{"formula": "monoclinic InSbS", "sg": "P21/m", "xc": "DFT-PBEsol", "atomic volume [Å³ per atom]": 26.5}
{"formula": "cubic Cu7Si", "sg": "Fm-3m", "xc": "r2SCAN+SOC", "atomic volume [Å³ per atom]": 11.5}
{"formula": "Fe2CoSn3", "sg": "Cmmm", "xc": "PBEsol+SOC", "remark": "doubtful: the result may owe much to the strain of another method's geometry", "DOS within ~0.2 eV of EF [states/eV per atom]": 1.262, "highest spin moment of any atom [μB]": 1.988}
{"formula": "Cd4SSe3", "sg": "R3m", "case": "+2% biaxial strain in the (0001) plane", "xc": "Stillinger-Weber (force field)", "remark": "without LO-TO splitting", "highest phonon wavenumber at q = 0 (without LO–TO splitting) [cm⁻¹]": 349}
{"formula": "tetragonal gallium niobate", "sg": "I-4", "measured": "GaNbO4 (C2): volume 12.59 Å³/atom (diffraction)", "xc": "DFT-r2SCAN", "atomic volume [Å³ per atom]": 24.9}
{"formula": "trigonal lithium hexafluorogermanate", "sg": "P-31m", "measured": "Li2GeF6 (P321): volume 10.48 Å³/atom (diffraction)", "xc": "DFT-r2SCAN", "atomic volume [Å³ per atom]": 9.6}
{"formula": "rhombohedral YCuOS", "sg": "R-3m", "xc": "DFT-PBEsol", "lowest zone-center optical phonon frequency (negative if imaginary) [cm⁻¹]": 84.06}
{"formula": "hexagonal BaMgOPo", "sg": "P63mc", "case": "+3% isotropic strain within the (0001) plane", "xc": "DFT-PBEsol", "remark": "without LO-TO splitting", "highest phonon wavenumber at q = 0 (without LO–TO splitting) [cm⁻¹]": 616}
{"formula": "orthorhombic CH3Cl", "sg": "Cmc21", "case": "P = 6 GPa", "xc": "PET-OMat-S+D3(BJ) (machine-learned potential)", "remark": "without LO-TO splitting", "highest phonon wavenumber at q = 0 (without LO–TO splitting) [cm⁻¹]": 3142}
{"formula": "hexagonal Na2LiSb", "sg": "P63/mmc", "xc": "B1WC", "computed band gap [eV]": 1.48}
{"formula": "monoclinic Sr3Al2As3P", "sg": "C2", "case": "under uniaxial strain of -1.2% in the [100] direction", "xc": "r2SCANh", "computed band gap [eV]": 2.06}
{"formula": "Hf3Zr2SSe9", "sg": "P3m1", "xc": "DFT (LDA)", "atomic volume [Å³ per atom]": 23.2}
{"formula": "Ga3Al3TeSe2S3", "sg": "P31m", "xc": "rVV10", "bulk elastic modulus [GPa]": 31}
{"formula": "monoclinic Cu2ZnSiS2Te2", "sg": "C2", "case": "+1.5% isotropic strain within the (001) plane", "xc": "DFT-PBEsol", "lowest zone-center optical phonon frequency (negative if imaginary) [cm⁻¹]": 65.43}
{"formula": "PbSiGe6", "sg": "I-4", "xc": "DFT-PBEsol", "DOS within ~0.4 eV of EF [states/eV per atom]": 0.068, "VRH shear modulus G [GPa]": 39.93, "Young's modulus (Voigt–Reuss–Hill average) [GPa]": 98.48, "maximum zone-centre vibrational frequency of the computational cell [cm⁻¹]": 353.4, "ΔE_mix vs. I-42d PbGe3 and I-42d SiGe3 [meV/atom]": 23.50, "Poisson's ratio (Voigt–Reuss–Hill average)": 0.233}
{"formula": "orthorhombic ordered Ge0.125Si0.875", "sg": "Pmm2", "case": "+3% axial strain along [001] at fixed cross-section", "xc": "Tersoff (force field)", "E_strain [meV/atom]": 7.866, "longitudinal stress in uniaxial tension (+) or compression (−) [GPa]": 4.082}
{"formula": "BeCdO2", "sg": "I-42d", "case": "at 6 GPa", "xc": "DFT-HSE06", "computed Eg^dir [eV]": 3.111}
{"formula": "Cs2AgRhCl6", "sg": "P-3m1", "xc": "DD-RSH-CAM+SOC", "computed band gap [eV]": 5.13}
{"formula": "chalcopyrite cadmium tin arsenide", "measured": "band gap 0.26 eV (chalcopyrite)", "xc": "DFT-HSE06", "computed Eg^dir [eV]": 0.282}
{"formula": "BaSrAgBi", "sg": "F-43m", "case": "at 4 GPa", "xc": "DFT-r2SCAN", "remark": "without LO-TO splitting", "highest phonon wavenumber at q = 0 (without LO–TO splitting) [cm⁻¹]": 112}
{"formula": "orthorhombic ordered In0.6Ga0.4P0.8As0.2", "sg": "Imm2", "case": "-0.5% isotropic strain within the (001) plane", "xc": "SevenNet-0 (machine-learned potential)", "atomic volume [Å³ per atom]": 24.4}
{"formula": "tetragonal potassium azide", "sg": "P4/mmm", "xc": "DFT-r2SCAN", "electron effective mass [m0]": 0.71}
{"formula": "Mo2W2Se7S", "sg": "Cm", "case": "-0.5% uniaxial strain along [001]", "xc": "rVV10", "E_strain [meV/atom]": 0.268, "longitudinal stress in uniaxial tension (+) or compression (−) [GPa]": -0.817}
{"formula": "trigonal B4N2PAs", "sg": "P3m1", "xc": "DFT-r2SCAN", "ΔEf [eV/atom]": -0.07}